First-principles data

PdGeS4 [P2/m], at 2 GPa by B1WC => theoretical lowest direct band-gap energy E$_{dir}$ 1.541 eV
PtAuIn2 [P-3m1] by hybrid DFT (HSE06) => minimum optical phonon frequency ω$_{min}$ at the Γ point (imaginary modes negative) 82.48 cm⁻¹
SrPdF$_{6}$ [Fm$\bar{3}$m, No. 225], +3% equibiaxial strain in (001), other strain components zero by HSEsol => theoretical band gap 4.5 eV
Sn3Pt2S8Se2 [P3m1], -1.5% uniaxial strain along [11-20] by rVV10 => strain energy 1.832 meV per atom, uniaxial normal stress (compression negative) -1.760 GPa
Cs2ThBr5I [I4mm, no. 107], under uniaxial strain of +0.8% in the [100] direction by hybrid DFT (HSE06) => V/N 44 A^3/atom
SrLaAg2Ga2 [P-3m1], +2.4% uniaxial strain along [11-20], other dimensions held by PET-OMAD-S (machine-learned potential) => strain energy 4.126 meV per atom, uniaxial normal stress (compression negative) 2.195 GPa
Hf$_{2}$GaBi$_{3}$ [P$\bar{4}$m2, No. 115], pressurized to 3 GPa by hybrid DFT (HSE06) => DOS within ~0.2 eV of E$_{F}$ 0.310 states/eV per atom
Al$_{6}$As$_{5}$Sb [P$\bar{4}$m2, No. 115], pressurized to 3 GPa by hybrid DFT (HSE06) => theoretical lowest direct band-gap energy E$_{dir}$ 1.660 eV
Ti$_{2}$Cd [I4/mmm, No. 139], in the Ti$_{2}$Zn lattice by DFT (r2SCAN) => DOS within ~0.2 eV of E$_{F}$ 0.801 states/eV per atom, mean magnitude of the group velocity on the Fermi surface 3.049 10⁵ m/s
Te [Pm-3m], at 4.5 GPa by AM05 => V/N 29 A^3/atom [expt.: Te (P3221) at ambient pressure: volume 33.77 Å³/atom (diffraction)]
C40 CrSi$_{2}$ [P6$_{2}$22, No. 180], uniaxial strain ε = -3.6% along [0001] by MS1 => strain energy 20.62 meV per atom, uniaxial normal stress (compression negative) -16.22 GPa
Ti$_{3}$NbW$_{2}$Al$_{2}$ [I4mm, No. 107] by rMS-RPBEl => formation energy -0.3 eV/atom
LiSnAs [R$\bar{3}$m, No. 166] by PET-OMAD-S (machine-learned potential) (remark: without LO-TO splitting) => ω$_{max}$(Γ) 330 cm⁻¹
CaF2 [Fm-3m], +1.12% shear strain between [110] and [001] by DFT-PBEsol => ε(0) 8 [expt.: unstrained CaF2 (fluorite, Fm-3m): static permittivity 6.8 (298 K, colourless)]
Pb$_{5}$Se$_{4}$Te [R$\bar{3}$m, No. 166], under biaxial strain of +2% in the (0001) plane by DFT (LDA) => strain energy 5.111 meV per atom, mean in-plane stress (negative in compression) 1.430 GPa
Mg2CdZnS4 [P3m1] by hybrid DFT (HSE06) => theoretical lowest direct band-gap energy E$_{dir}$ 3.115 eV
Sb3AlAs4 [P3m1] by hybrid DFT (HSE06) (remark: doubtful: the result may owe much to the strain of another method's geometry) => theoretical band gap 0.0 eV
SiC [I2$_{1}$2$_{1}$2$_{1}$, No. 24] by DFT-PBEsol (remark: without LO-TO splitting) => ω$_{max}$(Γ) 864 cm⁻¹ [expt.: SiC (3-layer polytype, F-43m): highest zone-centre phonon 795 cm⁻¹ (Raman)]
TiRhAg$_{2}$ [I4/mmm, No. 139], pressurized to 4.5 GPa by DFT (r2SCAN) => relative volume variation -2.621 %
LuInAl$_{2}$O$_{6}$ [P$\bar{3}$m1, No. 164] by mBEEF => electron effective mass m* 0.43 m_e
ScRhZn$_{2}$ [I4/mmm, No. 139] by DFT-PBEsol => formation energy -0.6 eV/atom
tetragonal scheelite BiVO$_{4}$ [I4$_{1}$/a, No. 88], under biaxial strain of +1% in the (001) plane by DFT (r2SCAN) => V/N 13 A^3/atom [expt.: unstrained BiVO4 (Pbcn): volume 13.51 Å³/atom (diffraction)]
Sb$_{2}$Se$_{2}$Te [R$\bar{3}$m, No. 166], [11$\bar{2}$0], [0001] shear strain component = +3% by r²SCAN+D3(BJ) => minimum optical phonon frequency ω$_{min}$ at the Γ point (imaginary modes negative) 46.34 cm⁻¹
Cu$_{2}$In$_{2}$Sn [P$\bar{3}$m1, No. 164] by GAM (remark: doubtful: it relaxed to a cell whose proportions differ from the given one's by over 8%) => DOS within ~0.2 eV of E$_{F}$ 0.357 states/eV per atom